DFT results

* Hf2Co2In, film with its surfaces parallel to the (100) planes, thickness t ≈ 7 Å (ordered-cell indices), Mn substitution at the outermost Co sites: DFT (r2SCAN) work function φ 3.93 eV
* Sc10Ga3Bi3 (space group P-62m, no. 189), neutral interstitial scandium, 32 atoms/cell: DFT (PBEsol) electronic DOS in a window of about ±0.4 eV centered on the Fermi energy 0.982 states/eV per atom
* MgSO4(110) surface (space group I41/amd, no. 141), 4.7 Å slab: r2SCAN+rVV10 EA 2.55 eV
* PtAl4Si (space group P4/mmm, no. 123): DFT (PBEsol) electronic DOS in a window of about ±0.4 eV centered on the Fermi energy 0.301 states/eV per atom
* Cd4S3Te(010) surface (space group Cm, no. 8), 8.5 Å slab: hybrid DFT (HSE06) computed Eg 2.55 eV
* RuBiO4 (space group Cmcm): SevenNet-0 (machine-learned potential) shear modulus (VRH average) 30.72 GPa, Young's modulus E in the Hill approximation 83.23 GPa, Poisson's ratio (Hill) 0.354, vL (polycrystal) 4.222 km s⁻¹, transverse sound velocity vt of the polycrystalline aggregate 2.004 km s⁻¹, Debye temperature from elastic constants 281.7 K
* RbCaBrI2 (space group P21/m, no. 11): hybrid DFT (HSE06) E_f -1.92 eV atom⁻¹
* Cs2MgCdSbAs (space group I212121, no. 24): rev-vdW-DF2 (remark: doubtful: it includes the strain energy of another functional's geometry) formation energy referenced to the P-4m2 phases of Cs2MgCdAs2 and Cs2MgCdSb2 9.583 meV atom⁻¹
* ZrBi (space group P213, no. 198): PET-OMAD-S (machine-learned potential) V/N 23.8 Å^3/atom [measured: ZrBi (Cmcm): volume = 24.80 Å³/atom (293 K, diffraction)]
* Au7Sb3 (space group P-1), neutral Sb vacancy (8-fold site), 30-atom cell, Au-rich: rev-vdW-DF2 (remark: doubtful: it includes the strain energy of another functional's geometry) formation enthalpy 0.94 eV
* TaTiPtAl3 (space group P63mc, no. 186): revTPSS electronic DOS in a window of about ±0.4 eV centered on the Fermi energy 0.682 states/eV per atom, formation energy referenced to the P63/mmc phases of Ta2PtAl3 and Ti2PtAl3 16.64 meV atom⁻¹
* Pt5Sn2 (space group P4/mmm), Au substituting for Pt (12-fold site), 1 in 20: hybrid DFT (HSE06) electronic DOS in a window of about ±0.4 eV centered on the Fermi energy 0.182 states/eV per atom
* La2Cu3Al (space group P63/mmc, no. 194), neutral copper on the aluminum site, 36 atoms/cell: HSE12s electronic DOS in a window of about ±0.4 eV centered on the Fermi energy 0.432 states/eV per atom
* KYGeS4 (space group P21, no. 4), neutral missing potassium atom, 28 atoms/cell: hybrid DFT (HSE06) computed widest gap in the density of states around EF 3.406 eV, computed ε(lowest unoccupied) − ε(highest occupied) 0.000 eV [measured: undoped KYGeS4 (P21): band gap = 3.15 eV]
* Ti6BSb2 (space group P-62m), Mo substituting for Ti (14-fold site), 1 in 18: DFT (PBEsol) electronic DOS in a window of about ±0.4 eV centered on the Fermi energy 0.810 states/eV per atom
* Mn3FeSi4 (space group R3, no. 146), neutral missing iron atom, 32-atom cell, μi = μi(pure element): DFT-LDA (remark: doubtful: it includes the strain energy of another functional's geometry) formation enthalpy 2.31 eV
* PdTe5(100) surface (space group P2/m, no. 10), 5.1 Å slab: PET-OMat-S (machine-learned potential) surface energy σ 0.23 J/m²
* Mg8NiPd5Cu2 (space group P2/m): hybrid DFT (HSE06) electronic DOS in a window of about ±0.4 eV centered on the Fermi energy 0.319 states/eV per atom
* Sc3TlB (space group R-3m, no. 166), selenium incorporated on the boron sublattice, 1 in every 7 substituted: SOGGA (remark: doubtful: it includes the strain energy of another functional's geometry) substitutional energy -2.54 eV
* CsB3H8 (space group Cmcm, no. 63), neutral interstitial hydrogen, 72 atoms/cell: DFT-LDA net spin magnetisation per cell 1 μB, largest local magnetic moment (spin contribution) 0.185 μB
* SrLaAgSTe2 (space group Cmcm, no. 63), antimony incorporated on the tellurium sublattice, 1 in every 12 substituted: DFT (r2SCAN) (remark: doubtful) net spin magnetisation per cell 1 μB, largest local magnetic moment (spin contribution) 0.272 μB
* Ni3GaTe2 (space group P63/mmc, no. 194): rVV10 C33 60.68 GPa, C44 15.76 GPa, Poisson's ratio (Hill) 0.297
* SrAu2AgZn2 (space group P-3m1): r2SCAN+SOC (remark: doubtful: it includes the strain energy of another functional's geometry) E_f -0.46 eV atom⁻¹
* rutile SnO2 (space group P42/mnm), Zr substituting for Sn, 1 in 16: PET-OMat-S (machine-learned potential) substitutional energy -5.07 eV